wurtzite ZnS: theory against experiment

C66: calculated: DFT (r2SCAN) 34.1 GPa; PBE0 33.8 GPa; HSEsol 34.3 GPa; DFT (PBEsol) 33.5 GPa; rev-vdW-DF2 31.5 GPa; hybrid DFT (HSE06) 33.5 GPa; B3LYP 34 GPa; r2SCAN+D4 34.5 GPa; optB86b-vdW 31.4 GPa; r2SCANh 34.7 GPa; DFT (LDA) 36.1 GPa; vdW-DF2 29.1 GPa; DFT (PBE) 32.1 GPa; optB88-vdW 31.1 GPa | experiment: 32.4 GPa
Electron mass: calculated: vdW-DF 0.169 m_e; PBEsol+D3 0.177 m_e; DFT (PBE) 0.173 m_e; revPBE+D3(BJ) 0.183 m_e; mTASK 0.242 m_e; DFT (LDA) 0.167 m_e; TPSS 0.188 m_e; mBJ 0.27 m_e; HISS 0.212 m_e; DFT (PBEsol) 0.171 m_e; PW91 0.177 m_e; DFT (r2SCAN) 0.199 m_e; hybrid DFT (HSE06) 0.198 m_e; AM05 0.176 m_e | experiment: 0.28 m_e (experimental value quoted from Madelung's 1992 compilation)
Shear modulus: calculated: HSE06+D3 34.2 GPa; OFR2 33.4 GPa; BLYP+U 31.76 GPa; PBEsol+D3 30.87 GPa; B3LYP 34.7 GPa; DFT (LDA) 36.65 GPa; PBE+D3(BJ) 32.28 GPa; DFT (PBEsol) 33.88 GPa; DFT (r2SCAN) 35 GPa; PBE+D3 34.07 GPa; MACE-MPA-0+D3(BJ) (machine-learned potential) 30.39 GPa; hybrid DFT (HSE06) 34.07 GPa; DFT (PBE) 32.54 GPa; PBE0 34.4 GPa | experiment: 33.3 GPa (single crystal)
C44: calculated: DFT (LDA) 30.55 GPa; DFT (r2SCAN) 29.6 GPa; hybrid DFT (HSE06) 29 GPa; MACE-MPA-0+D3(BJ) (machine-learned potential) 24.67 GPa; HSEsol 29.7 GPa; vdW-DF2 24.9 GPa; revPBE+D3 25.7 GPa; vdW-DF3-opt2 27.1 GPa; SevenNet-0 (machine-learned potential) 26.81 GPa; PBE0 29.3 GPa; r2SCANh 29.9 GPa; DFT (PBE) 27.54 GPa; BLYP+U 27.14 GPa; DFT (PBEsol) 28.33 GPa | experiment: 28.6 GPa; 28 GPa (single crystal, ultrasonic); 29 GPa (single crystal, ultrasonic)
Young's modulus: calculated: DFT (PBE) 84.31 GPa; rev-vdW-DF2 84.5 GPa; AM05 90.11 GPa; revPBE 81.8 GPa; RPBE 80.7 GPa; DFT (r2SCAN) 92 GPa; optB88-vdW 83.5 GPa; vdW-DF3-opt2 85.1 GPa; DFT (PBEsol) 88.96 GPa; r2SCAN+D3 92.4 GPa; PET-MAD-S 1.6 (machine-learned potential) 86.65 GPa; hybrid DFT (HSE06) 88.74 GPa; PBE0 89.6 GPa; DFT (LDA) 96.35 GPa | experiment: 87.3 GPa (single crystal)
C12: calculated: MACE-MPA-0+D3(BJ) (machine-learned potential) 64.49 GPa; revPBE+D3 60.5 GPa; optB86b-vdW 56.6 GPa; DFT (PBE) 51.2 GPa; hybrid DFT (HSE06) 55.6 GPa; r2SCAN0 61.1 GPa; vdW-DF3-opt2 56.4 GPa; DFT (LDA) 65.82 GPa; HSEsol 61.8 GPa; Stillinger-Weber (force field) 64.84 GPa; BLYP+U 42.37 GPa; DFT (PBEsol) 60.1 GPa; PET-MAD-S 1.6 (machine-learned potential) 56.35 GPa; PBE0 56.4 GPa | experiment: 59 GPa (single crystal, ultrasonic); 66.3 GPa
Bulk modulus: calculated: CHGNet 0.3.0 (machine-learned potential) 67.02 GPa; RPBE 61.8 GPa; DFT (PBEsol) 78.91 GPa; DFT (PBE) 69.2 GPa; hybrid DFT (HSE06) 74.7 GPa; revTPSS 72.5 GPa; PBEsol+D3(BJ) 90.8 GPa; r2SCAN+D3 81.1 GPa; r2SCAN+rVV10 81 GPa; vdW-DF2 58.1 GPa; BLYP+U 59.85 GPa; PBE0 75.7 GPa; DFT (r2SCAN) 78 GPa; DFT (LDA) 86.52 GPa | experiment: 76.4 GPa (single crystal); 76 GPa (single crystal); 80 GPa (energy-dispersive x-ray diffraction in a diamond anvil cell)
C11: calculated: DFT (LDA) 137.8 GPa; vdW-DF3-opt2 120 GPa; DFT (r2SCAN) 128 GPa; r2SCAN0 131 GPa; r2SCAN+D3 131 GPa; PBE+D3(BJ) 121.3 GPa; DFT (PBEsol) 126.6 GPa; optB88-vdW 117 GPa; rVV10 115 GPa; PBE0 124 GPa; HSE06+D3 130 GPa; vdW-DF-cx 122 GPa; CHGNet 0.3.0 (machine-learned potential) 100.2 GPa; hybrid DFT (HSE06) 122 GPa | experiment: 131.2 GPa; 122 GPa (single crystal, ultrasonic); 124 GPa (single crystal, ultrasonic)
C33: calculated: r2SCAN+D4 155 GPa; optB88-vdW 139 GPa; RPBE 123 GPa; DFT (LDA) 164.7 GPa; PBE+D3 151.1 GPa; HSEsol 154 GPa; hybrid DFT (HSE06) 143 GPa; WC 141.8 GPa; DFT (PBE) 136 GPa; DFT (PBEsol) 150.4 GPa; PET-OMAD-S (machine-learned potential) 145.3 GPa; PET-MAD-S 1.6 (machine-learned potential) 142.5 GPa; PBE0 145 GPa; r2SCANh 153 GPa | experiment: 140 GPa (single crystal, ultrasonic); 140.8 GPa; 138 GPa (single crystal, ultrasonic)
Volume: calculated: Stillinger-Weber (force field) 19.75 Å³/atom; r2SCAN+D4 19.37 Å³/atom; vdW-DF3-opt2 19.57 Å³/atom; SOGGA11 20.81 Å³/atom; DFT (LDA) 18.67 Å³/atom; PBEsol+U 18.39 Å³/atom; revTPSS 19.83 Å³/atom; PET-OMat-S (machine-learned potential) 20.23 Å³/atom; hybrid DFT (HSE06) 19.98 Å³/atom; rVV10 20.34 Å³/atom; PBE0 19.91 Å³/atom; r2SCAN+rVV10 19.36 Å³/atom; SG4 19.22 Å³/atom; DFT (r2SCAN) 19.57 Å³/atom | experiment: 19.81 Å³/atom (diffraction)